Computed values

At the r²SCAN level, tetragonal La₂Ni in I4/mcm shows a volume of 27.0 Å³/atom.
According to r²SCAN, BP in Fm-3m has a volume of 10.1 Å³/atom. Experiment gives BP (F-43m) a volume of 11.77 Å³/atom (diffraction).
At the DFT-LDA level, Ga2Al2N3As in Cmm2 shows a volume of 13.1 Å³/atom.
At the SCAN+rVV10 level, TiPtGe in P63/mmc shows a volume of 14.9 Å³/atom.
According to PET-OMat-S+D3(BJ) (machine-learned potential), monoclinic InAl₂Se₃ in C2/m has a volume of 26.3 Å³/atom.
At the PET-OMat-S (machine-learned potential) level, hexagonal LaSiAl in P6₃/mmc shows a volume of 23.0 Å³/atom.
According to DFT-LDA, Rb2LiInF6 in Fm-3m has a volume of 13.7 Å³/atom.
According to r2SCAN+D3(BJ), rhombohedral In₄GaAs₃Sb₂ in R3m (at 3 GPa) has a volume of 28.1 Å³/atom.
At the HISS+SOC level, VNbC in R3m shows a volume of 12.3 Å³/atom.
At the r2SCAN+SOC level, orthorhombic HfTa₃Si₂ in Fmm2 shows a volume of 16.5 Å³/atom.
At the rev-vdW-DF2 level, trigonal Hf₂S₂SeTe in P3m1 shows a volume of 24.4 Å³/atom.
At the GGA-PBEsol level, tetragonal Tl₂GaAl₂N₅ in I-4m2 shows a volume of 13.1 Å³/atom.
According to r2SCAN+D4, tetragonal Ca₃BiBrCl₂ in P4/mmm has a volume of 31.3 Å³/atom.
According to r²SCAN, monoclinic GaAlAs₂ in P2/m has a volume of 23.4 Å³/atom.
According to HSE, tetragonal Hf₂InGa in P4/mmm has a volume of 19.9 Å³/atom.
At the LAK level, CdSnN2 in I-42d shows a volume of 16.3 Å³/atom.